crystal, symmetry, theory, result, lab value
Ca2MgBi2, No. 36, r²SCAN+rVV10, formation enthalpy -0.90 eV per atom, -
Sc3MgN, Pm, r²SCAN, unscreened plasma frequency 1.81 eV; RMS Fermi velocity 2.04 ×10⁵ m/s; figure of merit ρ0λ 34.1 ×10⁻¹⁶ Ω m²; smallest principal plasma frequency 1.06 eV; ħω_p (max) 2.41 eV; product of bulk resistivity and mean free path (ρ0λ) along the optimal axis 21.8 ×10⁻¹⁶ Ω m², -
Ce3RhPt2InPb2, No. 38, r²SCAN, formation enthalpy -0.94 eV per atom, -
LaZn3P3, No. 194, r²SCAN, r2SCAN gap without SOC 0.37 eV, "band gap 0.4 eV (hexagonal ScAl3C3-type, powder, UV-Vis diffuse reflectance)"
YRhSi2, No. 63, r²SCAN, avg. Bader vol. (Y) 15.2 Å³; avg. Bader vol. (Rh) 21.6 Å³; avg. Bader vol. (Si) 16.9 Å³, -
Ti2CuIn, No. 123, r²SCAN, closest Ti–Cu contact distance 2.69 Å; minimum In–In interatomic distance 2.89 Å, -
BiTa3(PO4)6, No. 146, r²SCAN, second-order elastic constant C11 108 GPa; second-order elastic constant C12 30.0 GPa; second-order elastic constant C13 43.6 GPa; second-order elastic constant C33 75.0 GPa; second-order elastic constant C44 48.8 GPa; second-order elastic constant C14 -16.2 GPa, -
Ba2BiZnS5, No. 36, r²SCAN+rVV10, modulus of the zinc nuclear quadrupole coupling e²Qq/h 12.6 MHz; highest nuclear quadrupole resonance frequency of zinc 3.71 MHz, -
Y3Sb2P, No. 164, HSE06, calculated bandgap energy 0.00 eV, -
Sr2BiVO6, No. 36, r²SCAN, second-order elastic constant C44 28.9 GPa; second-order elastic constant C55 26.6 GPa; second-order elastic constant C66 12.4 GPa, -
Ti2PdZn8, No. 12, r²SCAN, second-order elastic constant C11 174 GPa; second-order elastic constant C12 96.0 GPa; second-order elastic constant C13 58.1 GPa; second-order elastic constant C22 159 GPa; second-order elastic constant C23 87.7 GPa; second-order elastic constant C33 203 GPa, -
CaAgAsO4, No. 63, r²SCAN shifted to the HSE06 gap, index of refraction for a-polarized light (589 nm) 1.82; nb(589 nm) 1.87; index of refraction along c at a wavelength of 589 nm 1.86, -
HfNb3B4, No. 25, r²SCAN, absorption cross section per unit volume of a small sphere in water from 400 to 700 nm 13 μm²/μm³; absorption cross section per unit volume of a small sphere in water from 700 to 1350 nm 4.5 μm²/μm³, -
Eu2YbAsCl3, P4/mmm, r²SCAN+rVV10, μ_Eu 6.81 μB; μ_Yb -0.03 μB; μ_As -0.08 μB, -
Sc2Mg, No. 164, r²SCAN, magnetization M 0.43 μB per atom, -
HfMn3Rh4, Im-3m, r²SCAN, magnetization M 1.70 μB per atom, -
LaCu4GeP2, No. 129, r²SCAN, ε2^inter(3 eV) 12; ε2^inter(5 eV) 7.9, -
C8H18N3S3V, P21, r²SCAN+rVV10, closest H–C contact distance 1.09 Å; minimum N–N interatomic distance 1.31 Å; closest N–C contact distance 1.46 Å; closest N–V contact distance 1.67 Å; closest C–S contact distance 1.82 Å, -
Sc3Ag4Ga2, No. 12, r²SCAN, absorption cross section per unit volume of a small sphere in water from 400 to 700 nm 23 μm²/μm³; absorption cross section per unit volume of a small sphere in water from 700 to 1350 nm 6.3 μm²/μm³, -
HoNiGa2, No. 63, r²SCAN, occupation n_4p per Ga atom 2.3; centre of gravity of the occupied Ga 4p states with respect to the Fermi energy -2.98 eV, -
Na3Ca2MoO6, No. 12, r²SCAN+U shifted to the HSE06 gap, long-wavelength index of refraction 1.96; electronic contribution to the dielectric constant 3.83; index of refraction at 589 nm 2.13; long-wavelength birefringence 0.116; refractive-index anisotropy at 589 nm 0.259; absorption threshold for vertical transitions at α = 1 μm⁻¹ 2.10 eV, -
Sr3Cu2Si2, No. 12, r²SCAN, reflectance at a wavelength of 450 nm 46 %; reflectance at a wavelength of 550 nm 50 %; reflectance at a wavelength of 633 nm 47 %; reflectance at a wavelength of 650 nm 45 %, -
TiNi3Al2, No. 123, r²SCAN, bare Drude plasma energy 5.40 eV; lowest principal unscreened plasma frequency 4.44 eV; lowest bulk plasmon energy 17.42 eV; absorptance averaged over the solar spectrum in the opaque limit 41 %; daylight transmittance of a 10 nm film 34 %; energy width ΔE of the hyperbolic window 0.00 eV, -
RbTl2CaCl5, No. 71, r²SCAN with spin–orbit coupling, spin splitting of the valence band 0.00 meV; VB spin-splitting coefficient α 0.00 eV Å; energy separation of the spin-split conduction bands 0.00 meV; conduction-band spin-splitting constant α 0.00 eV Å, -